Benchmark for C4H12I5N (C2/c)

Volume: calculated: r2SCAN+rVV10 16.51 Å³/atom | lab: 17.30 Å³/atom (296 K, diffraction)